Calculated properties

According to r2SCAN meta-GGA, cubic intermetallic Sc₁₁Ir₄ (space group Fm3̄m, No. 225) has a shear modulus of 36 GPa and a Young's modulus of 97 GPa. According to r²SCAN+U, monoclinic Al₂V₂O₇ (aluminum vanadium oxide) (space group C2/c, No. 15) has a shear modulus of 56 GPa and a Young's modulus of 148 GPa. According to r²SCAN+rVV10, orthorhombic Ho₅PdSb₂ (holmium palladium antimonide) (space group Pnma, No. 62) has a shear modulus of 38 GPa and a Young's modulus of 96 GPa. At the r2SCAN meta-GGA level, Ti6PtSn (space group Pm-3) shows a shear modulus of 69 GPa and a Young's modulus of 178 GPa. Measurements on TaSi2 (P6422) find a shear modulus of 151 GPa (295 K, resonant ultrasound spectroscopy) and a Young's modulus of 337 GPa (293 K). According to r2SCAN meta-GGA, C40 tantalum disilicide (space group P6₄22, No. 181) has a shear modulus of 157 GPa and a Young's modulus of 373 GPa. At the r2SCAN meta-GGA level, orthorhombic ZrGe₃ (zirconium germanide) (space group Cmcm, No. 63) shows a shear modulus of 72 GPa and a Young's modulus of 176 GPa. At the r2SCAN meta-GGA level, monoclinic intermetallic Nb₁₁Ga₄ (space group P2/m, No. 10) shows a shear modulus of 75 GPa and a Young's modulus of 196 GPa. According to r2SCAN meta-GGA, K2HfF6 (space group Fm-3m) has a shear modulus of 7 GPa and a Young's modulus of 17 GPa. At the r2SCAN meta-GGA level, orthorhombic Ti₃SnO₈ (titanium tin oxide) (space group Cmmm, No. 65) shows a shear modulus of 112 GPa and a Young's modulus of 290 GPa. At the r2SCAN meta-GGA level, L21 ScPt₂In shows a shear modulus of 29 GPa and a Young's modulus of 83 GPa. At the r2SCAN meta-GGA level, tetragonal Nb₅S₂ (niobium sulfide) (space group I4/mmm, No. 139) shows a shear modulus of 33 GPa and a Young's modulus of 87 GPa. At the GGA-PBEsol level, cubic Ta₃Cr₃N (tantalum chromium nitride) (space group Fd3̄m, No. 227) shows a shear modulus of 128 GPa and a Young's modulus of 334 GPa. At the r2SCAN meta-GGA level, orthorhombic Ho₂ZnS₄ (holmium zinc sulfide) (space group Pnma, No. 62) shows a shear modulus of 31 GPa and a Young's modulus of 82 GPa. At the r²SCAN+rVV10 level, monoclinic Sc₅Se₅S₂ (space group C2/m, No. 12) shows a shear modulus of 43 GPa and a Young's modulus of 111 GPa. According to r2SCAN meta-GGA, rhombohedral NiCo₃As₃S₅ (space group R3, No. 146) has a shear modulus of 83 GPa and a Young's modulus of 203 GPa. According to r2SCAN meta-GGA, rhombohedral UHf₄N₅ (uranium hafnium nitride) (space group R3̄m, No. 166) has a shear modulus of 159 GPa and a Young's modulus of 395 GPa.